| compound | symmetry | case | method | remark | result | experimental value |
|---|---|---|---|---|---|---|
| NbP | Pnma | on the lattice of WP | GGA-PBE | - | density of states within about 0.2 eV of the Fermi level 0.344 states/eV per atom | - |
| In₂PSb | R3m | - | GGA-PBE | - | lattice constant a 4.449 Å; lattice constant c 21.91 Å; density 5.070 g/cm³; mean distance to the nearest neighbour 2.659 Å; shortest distance from Sb to its first shell of neighbours 2.795 Å; longest distance from Sb to its first shell of neighbours 2.866 Å | - |
| tantalum(V) oxide (Ta₂O₅) | Cmmm | -1% uniaxial strain parallel to [010] | GGA-PBE | - | longest distance from Ta to its first shell of neighbours 2.205 Å; mean transverse strain 0.285 % | - |
| Cu₃In₂AlO₆ | C2/m | +4.5% uniaxial strain parallel to [001] | GGA-PBE | - | mean electron mass 0.50 electron masses | - |
| Ga₄AlP₅ | R3m | - | GGA-PBEsol | - | volume 20.2 Å³ per atom | - |
| NbTiS₄ | P-6m2 | - | r2SCAN+rVV10 | - | theoretical band gap 0.00 eV | - |
| cubic strontium zirconium oxide | Pm-3m | - | GGA-PBE | doubtful | hole mass (harmonic mean over directions) 1.293 m_e | - |
| Hf₅CN₄ | R-3m | - | GGA-PBE | - | volume 11.8 Å³ per atom | - |
| Fe2SeTe | P-6m2 | +3% uniaxial strain along [1-100] | GGA-PBE | - | density of states within about 0.2 eV of the Fermi level 0.972 states/eV per atom; spin polarisation near the Fermi level -28.72 %; largest spin moment on one atom 1.742 μB | - |
| K3Br2I | I4/mmm | - | MACE-MPA-0 (machine-learned potential) | - | elastic constant C44 4.18 GPa | - |
| CsNaBeF4 | P63 | - | SevenNet-0 (machine-learned potential) | - | volume 18.7 Å³ per atom | - |
| rutile TiO2 | P42/mnm | +3.6% biaxial strain in the (001) plane | r²SCAN | - | volume 11.0 Å³ per atom | unstrained TiO2 (P42/mnm): volume 10.39 Å³/atom (300 K, diffraction) |
| In₃P₂As | P3m1 | under biaxial strain of +1% in the (0001) plane | LDA | - | volume 25.9 Å³ per atom | - |
| C15 CaAl2 | Fd-3m | - | PET-MAD-S 1.6 (machine-learned potential) | - | volume 21.3 Å³ per atom | volume 21.49 Å³/atom (diffraction) |
| Pb₃F₅Br | Cmc2₁ | at a pressure of 4.5 GPa | SCAN | - | hole mass (harmonic mean over directions) 3.492 m_e | - |
| WTi₃Si₄ | Pm | -1% uniaxial strain parallel to [100] | GGA-PBEsol | - | longest distance from Si to its first shell of neighbours 2.711 Å; mean transverse strain 0.274 % | - |
| HfW₃C₂ | P6₃/mmc | - | PET-OMAD-S (machine-learned potential) | doubtful: the cell is unstable against strain in DFT | bulk modulus 235 GPa | - |
| Ge₂SbGaTe₅ | P3m1 | under biaxial strain of +0.75% in the (0001) plane | LDA | - | density of states within about 0.2 eV of the Fermi level 0.271 states/eV per atom | - |
| Ti₅CN₄ | R-3m | under biaxial strain of -2% in the (11-20) plane | GGA-PBEsol | - | strain normal to the (11-20) plane 1.304 % | - |
| TiVCo₂Si₂ | Pmn2₁ | under biaxial strain of -1.5% in the (001) plane | r²SCAN | - | density of states within about 0.4 eV of the Fermi level 0.697 states/eV per atom; energy relative to the unstrained cell 6.489 meV/atom; mean in-plane stress, positive in tension -5.813 GPa | - |
| Mg3Zn5O8 | P3m1 | P3m1 order with 38% unlike pairs | GGA-PBEsol | - | lattice constant a 3.255 Å; lattice constant c 20.61 Å; density 4.634 g/cm³; mean distance to the nearest neighbour 1.971 Å | - |
| InGaSe₂ | - | ultrathin sheet | GGA-PBEsol | without LO-TO splitting | top optical phonon 273 cm⁻¹ | - |
| Mg₃AlGaO₆ | R3m | - | GGA-PBE | doubtful: it includes the strain energy of another functional's geometry | energy of formation -2.53 eV per atom | - |
| Fe3AlB | Pm-3m | - | GGA-PBEsol | - | energy of formation -0.16 eV per atom | - |